PBE gives a (0001) slab of hexagonal Cs-Pt compound Cs2Pt [P6_3/mmc, #194] an ionization potential (IP) of 1.99 eV. PBEsol gives cation-initiated In4PAs3 on AlGa3Sb4 under −1% strain an absolute barrier strain of 0.456 %. PBEsol predicts that Al2O3: α-Al2O3 with 4 N added and 2 O removed, in charge state −2, structure d91749 has an E − E_initial of 2.34 eV. r²SCAN+rVV10 predicts that a (11-20) slab of trigonal HgZnSeS [P3m1, #156] has an ionization potential (IP) of 5.82 eV. r2SCAN gives tetragonal PbWO4 a CBM effective mass of 1.11 m0. r2SCAN predicts that orthorhombic lanthanum nickel nitride (La4NiN) [Cmcm, #63] has a formation energy per atom of -0.57 eV atom⁻¹. r2SCAN gives baddeleyite-type ScOF a shear modulus μ of 69 GPa and a tensile modulus of 180 GPa. When SrTe (Fm-3m) is measured, the electron affinity is 2.4 eV (temperature dependence of conductivity and thermionic emission). r²SCAN+rVV10 gives a (111) slab of CsCl-type SrTe an electron affinity Eea calculated with a semilocal XC functional of 2.68 eV and an IE (semilocal DFT) of 3.52 eV. LDA predicts that the Pt electrode on GaAs(110) with a spacer of AlP 2 planes thick has an electron barrier height of 1.19 eV, a log10 of the density of states at midgap of 13.57 per eV and cm² and an interface separation work (W_sep) of 2.20 J/m². r2SCAN predicts that a (103) slab of ThCr2Si2-type BaNi2As2 (spin polarization neglected) has a WF of 3.57 eV. r2SCAN predicts that rhombohedral lanthanum lutetium oxide (LaLuO3) [R3c, #161] has a formation energy per atom of -3.76 eV atom⁻¹. HSE (25% exact exchange in Si, 33% in Ge) defect energies in mass action predicts that Si with 35% Ge, doped with 10^19.4 cm⁻³ Ga, grown at 400 °C has a log₁₀(p/cm⁻³) of 19.40 and a supersaturation (μ − μ_sat) of 0.215 eV. r²SCAN+rVV10 predicts that Hg2AsCl2 [C2/m] has a net magnetic moment μ of 0.00 μB/atom. r2SCAN predicts that tetragonal Mg-Hf-Pd compound Mg3Hf2Pd3 [P4mm, #99] has a net magnetic moment μ of 0.00 μB/atom. PBE predicts that Cu2Be [I4/mcm] has a cell volume per atom of 10.6 Å³/atom. LDA gives Mo2MnB4 [Immm] (compare: mixture) a volume in the local-density approximation of 8.84 Å³/atom, an E_f (LDA) of -0.368 eV atom⁻¹ and a LDA max. site moment of 1.42 μ_B.